Simulation summary

[DFT-r2SCAN] Mn5Ge3 in P63/mcm: ΔEf = -0.19 eV/atom
[PBE0] boehmite (aluminium oxide hydroxide) in Cmc21: ΔEf = -2.41 eV/atom; vs experiment: formation enthalpy = -994.2 kJ/mol, or -2.576 eV/atom (powder, 298 K, high-temperature oxide-melt drop solution calorimetry)
[PBE+D3] RhTe2I in Pca21: ΔEf = -0.38 eV/atom
[DFT (LDA)] HfOsSi in F-43m: ΔEf = -0.28 eV/atom
[DFT-r2SCAN] Y2Fe15Al2 in R-3m: ΔEf = -0.04 eV/atom
[DFT-r2SCAN] TlMgVO4 in R3: ΔEf = -2.36 eV/atom
[DFT-PBE] AlCrO3 in R-3: ΔEf = -2.45 eV/atom
[DFT-PBE] Cs3BP2 in C2/c: ΔEf = -0.43 eV/atom
[r²SCAN+rVV10] La3Nb3Mo7S23 in C2/m: ΔEf = -1.38 eV/atom
[r²SCAN+D4] germanium ditelluride in Pc: ΔEf = 0.05 eV/atom
[DFT-r2SCAN] LiGeN2 in Pna21: ΔEf = -0.08 eV/atom
[DFT-r2SCAN] MnCr4S8 in F-43m: ΔEf = -0.95 eV/atom
[DFT-PBE] titanium(IV) bromide in P2/c, no spin: ΔEf = -1.19 eV/atom; vs experiment: TiBr4 (Pa-3): formation enthalpy = -616.5 kJ/mol (powder, 298.15 K, calorimetry of the direct reaction of titanium with bromine)
[DFT-r2SCAN] Hf2Ni in I4/mcm: ΔEf = -0.32 eV/atom
[r²SCAN+U] Cs3FeO4 in P-42m: ΔEf = -1.40 eV/atom
[r²SCAN+rVV10] KAcSn2O6 in P4/mmm: ΔEf = -2.48 eV/atom
[DFT-r2SCAN] Rb3Ba in R-3m: ΔEf = 0.07 eV/atom
[r²SCAN+rVV10] TlPb2Te4 in R-3m, no spin: ΔEf = -0.32 eV/atom
[r²SCAN+rVV10] VFeRuSi in F-43m: ΔEf = -0.47 eV/atom
[r²SCAN+rVV10] Cs2CdPdCl6 in Fm-3m: ΔEf = -1.62 eV/atom
[r²SCAN+rVV10] BaSrI3 in Cmc21: ΔEf = -1.81 eV/atom
[r²SCAN+rVV10] TlCuMn2Te4 in Cmcm: ΔEf = -0.31 eV/atom
[DFT-r2SCAN] LaIrTe in Pnma, no spin: ΔEf = -1.07 eV/atom
[r²SCAN+U] NaCuNiF6 in P21: ΔEf = -2.18 eV/atom